DFT results

SnSi₄C₅ [I4̄m2], [100], [001] shear strain component = +3.6%
functional: hybrid DFT (HSE06)
computed E_gap: 1.9 eV

Y₂AlBN₄ [Cm], P = 7.5 GPa
functional: PBE0@PBE
computed E_gap: 3.7 eV

cubic spinel ZnAl₂S₄
functional: HSE06@PBE
computed E_gap: 3.4 eV
experiment: band gap 3.42 eV (spinel)

LiNiO₂ [P4/mmm], +1.5% (110) biaxial strain
functional: WC
computed E_gap: 0.0 eV
experiment: unstrained LiNiO2 (R-3m): band gap 0.4 eV (powder)

Bi2InGaO6 [R3]
functional: DFT (PBE)
computed E_gap: 1.7 eV

MgAg2In [Fm-3m]
functional: rVV10
computed E_gap: 0.0 eV

spinel Ni₃S₄, -1.6% (001) biaxial strain
functional: WC
computed E_gap: 0.0 eV

GeBiSbTe₄, nanosheet, in-plane uniaxial ε = +1%, ⊥ shortest lattice translation
functional: DFT-LDA
computed E_gap: 0.3 eV